crystal & symmetry & case & method & remark & result & experimental value \\
\hline
C40 niobium disilicide & - & (11-21) facet & r2SCAN meta-GGA & - & E$_{vac}$ − E$_F$ 4.3 eV & NbSi2 (P6222): work function 4.34 eV \\
Na$_{11}$Nb$_4$O$_{16}$ & C2/m & (110) facet & r2SCAN meta-GGA & - & ΔE_H* (anion site) -2.63 eV & - \\
wurtzite GaN & P63mc & (10-10) surface & r2SCAN meta-GGA & - & specific surface energy 1.9 J/m2 & - \\
BaLa2Ac2Au4 & Immm & - & r2SCAN meta-GGA & - & volume per atom 33 Å³ per atom & - \\
RhAlGe & F-43m & (331) surface & r2SCAN meta-GGA & - & specific surface energy 1.3 J/m2 & - \\
Cl$_3$F$_6$Nb$_3$Sr & C2/m & neutral vacant niobium site & r2SCAN meta-GGA & - & vacancy-induced change in total magnetic moment 0.11 μ_B & - \\
trizinc diborate (Zn$_3$(BO$_3$)$_2$) & Pnnm & - & HSE06 hybrid DFT & - & volume per atom 10 Å³ per atom & Zn3(BO3)2 (Cc): volume 11.16 Å³/atom (diffraction) \\
hematite (diiron trioxide) & - & - & DFT (PBEsol) & the magnetic order is undecided & maximum on-site magnetic moment 3.13 μ_B; magnetisation μ$_{0M}$ 0.00 T & ordered moment 5 μB (α, corundum, for Fe, approximate, neutron diffraction), saturation magnetisation 0.00264 T (hematite (α), 297 K, synthetic, weak moment from spin canting) \\
NpO$_4$Th & Fd-3m & - & r2SCAN meta-GGA & - & net spin moment 0.5 Bohr magnetons per atom & - \\
Al$_3$Ge$_2$K$_6$LiO$_{12}$ & P1 & (111) facet & r2SCAN meta-GGA & perhaps lowered by a distortion & specific surface energy 0.8 J/m2 & - \\
GaI$_6$InMg$_2$ & P2$_1$/m & - & r2SCAN+rVV10 & - & crystallographic density D$_x$ 4.74 g/cc; energy relative to competing phases 43 meV atom⁻¹; E$_{coh}$ 2.68 eV per atom & - \\
Al$_3$CoNb$_2$ & Cmcm & - & r2SCAN meta-GGA & - & maximum on-site magnetic moment 1.14 μ_B; magnetisation μ$_{0M}$ 0.00 T; absolute spin polarisation at the Fermi level 0.00 %; ferromagnetic stabilization energy relative to the lowest competing magnetic order -6 meV per magnetic atom & - \\
Cu$_6$Si & Cmcm & - & r2SCAN meta-GGA & - & net spin moment 0.0 Bohr magnetons per atom & - \\
Ca3Mg21Ti4O32 & Cmmm & - & HSE06 hybrid DFT & - & E$_{form}$ -2.9 eV per atom & - \\
B$_4$Mn$_3$Zn & Pmmm & - & r2SCAN meta-GGA & - & crystallographic density D$_x$ 6.26 g/cc; energy relative to competing phases 52 meV atom⁻¹; E$_{coh}$ 4.80 eV per atom; DOS(E$_F$) 0.26 per eV per atom & - \\
HfPZr$_2$ & P4$_2$/n & - & r2SCAN meta-GGA & - & incompressibility 133 GPa & - \\
AgAl$_6$Li & Fm-3m & - & r2SCAN meta-GGA & - & G-modulus 40 GPa; Young's modulus E 103 GPa & - \\
BNbSn & Cmcm & - & r2SCAN+rVV10 & - & volume per atom 16 Å³ per atom & - \\
Bi$_2$InNi$_5$ & I4/mmm & - & r2SCAN meta-GGA & - & E$_{form}$ 0.0 eV per atom & - \\
NiCrO4 & Cmcm & - & r2SCAN+rVV10 & - & volume per atom 11 Å³ per atom & volume 11.57 Å³/atom (diffraction) \\
Al$_{20}$BaTi$_2$ & Fd-3m & - & r2SCAN meta-GGA & - & volume per atom 17 Å³ per atom & - \\
Al$_3$AuHgNiPd$_3$ & Amm2 & - & r2SCAN meta-GGA & - & volume per atom 15 Å³ per atom & - \\
AuBa$_3$I$_5$ & Pnma & - & r2SCAN+rVV10 & - & crystallographic density D$_x$ 5.76 g/cc; E$_{coh}$ 3.81 eV per atom & - \\
YBiO4 & P2/c & - & HSE06 hybrid DFT & - & calculated E$_{gap}$ 2.2 eV & - \\
Ag$_2$P$_2$Tl & Cmcm & - & r2SCAN meta-GGA & - & net spin moment 0.0 Bohr magnetons per atom & - \\
N$_6$Ta$_5$ & P6$_3$/mcm & - & r2SCAN meta-GGA & −1.90 eV on another face & r²SCAN adsorption energy of N -1.37 eV & - \\
TlPt3O4 & Fm-3m & - & the study of doping limits (r2SCAN, against HSE06's band edges) & - & p-type pinning energy relative to the VBM -0.07 eV; n-type Fermi-level limit below E$_C$ 0.49 eV & - \\
Gd$_7$LuO$_{24}$Si$_6$ & R3 & - & a calculation of Ce³⁺'s light (r2SCAN+U ΔSCF and a learned potential's force constants) & - & linewidth of each of the two Ce(III) emission sub-bands at 300 K 252 meV & - \\
ThMo2 & Fd-3m & - & DFT (PBEsol) & - & crystallographic density D$_x$ 11.75 g/cc; energy relative to competing phases 137 meV atom⁻¹; DOS(E$_F$) 0.79 per eV per atom & - \\
Ge$_2$ScSe$_6$V & F222 & - & r2SCAN+rVV10 & - & calculated E$_{gap}$ 0.0 eV & - \\
La$_4$NiS$_4$Sr & Cmcm & - & r2SCAN meta-GGA & - & volume per atom 26 Å³ per atom & - \\
Cd$_2$CuMnS$_4$ & I-42m & (111) facet & r2SCAN meta-GGA & - & specific surface energy 0.6 J/m2 & - \\